Simulation summary

compound  symmetry  case  theory  remark  calculated band gap [eV]  observed
GdBiZr6O16  I-4m2  -  hybrid DFT (HSE06)  -  2.95  -
ScClF2  C2/m  -  HSE06+D3  -  5.76  -
ZrTa2AgN  P4/nmm  no spin  DFT (r2SCAN)  -  0.00  -
zinc-blende CdTe  -  -  hybrid DFT (HSE06)  -  1.49  band gap = 1.44 eV (β, 300 K)
MgGaS2Cl  R3m  -  hybrid DFT (HSE06)  -  2.94  -
Bi2O(SeO3)(SeO4)  C2/c  -  HSE06+D3  -  4.07  -
MgTiTeO6  P312  -  PBE0  -  4.98  -
Er16Ru3Rh3Pt42  R3m  -  DFT (r2SCAN)  4f levels left out  0.00  -
Cs2K2MgIn2As4  Pccm  -  hybrid DFT (HSE06)  -  1.47  -
Bi3HfGe5BO18  P1  -  r2SCANh  -  4.31  -
PaCo2Al  Fm-3m  -  DFT (r2SCAN)  -  0.00  -
HfAl4Si2C6  P-3m1  -  hybrid DFT (HSE06)  -  0.13  -
Ga2AlSe2S2  R-3m  -  hybrid DFT (HSE06)  -  2.33  -
SrNi2P4  I4/mmm  -  DFT (r2SCAN)  -  0.00  -
Cs2(SH)(SeH)  P4/m  -  hybrid DFT (HSE06)  -  4.23  -
CaCu2O2  I41/amd  -  hybrid DFT (HSE06)  -  2.74  -
CsZn2AlTe4  Ima2  -  HSE06+D3  -  2.91  -
cubic BAs  -  -  HSE06 with spin-orbit coupling  -  1.75  band gap = 1.83 eV (zincblende, single crystal, UV-Vis transmission)
BaAg2SiSe2S2  C2  -  DD-r2SCANH with spin-orbit coupling  -  2.11  -
Li2ZnSiTe4  I-4  -  hybrid DFT (HSE06)  -  2.46  -
Cs20BiAs3S16F8  Amm2  -  DD-r2SCANH with spin-orbit coupling  -  3.98  -
Li2CdCl4  Fd-3m  -  DD-r2SCANH with spin-orbit coupling  -  6.83  -
Na5TaWSe8  P-4  -  hybrid DFT (HSE06)  -  1.81  -
CsLiO  P21/c  -  DD-r2SCANH with spin-orbit coupling  -  5.23  -
HgInPSe  Pmn2_1  -  DFT (r2SCAN)  -  0.28  -
SrLaSc3RuSn2  P4/mmm  -  DFT (r2SCAN)  -  0.00  -
Cd2HfSiO6  P2_1/c  -  DD-r2SCANH with spin-orbit coupling  -  4.85  -
Ba2MnNi2  P-3m1  -  r2SCAN+rVV10  -  0.00  -
BiSeS  Cmc2_1  -  hybrid DFT (HSE06)  -  1.45  -
TaMo5HTe8  P3_1  -  DFT (r2SCAN)  -  0.00  -
NH4InSeS  I2_12_12_1  -  G0W0 with spin-orbit coupling  -  3.18  -
Mg3SiO  C2/c  -  r2SCAN+rVV10  -  0.83  -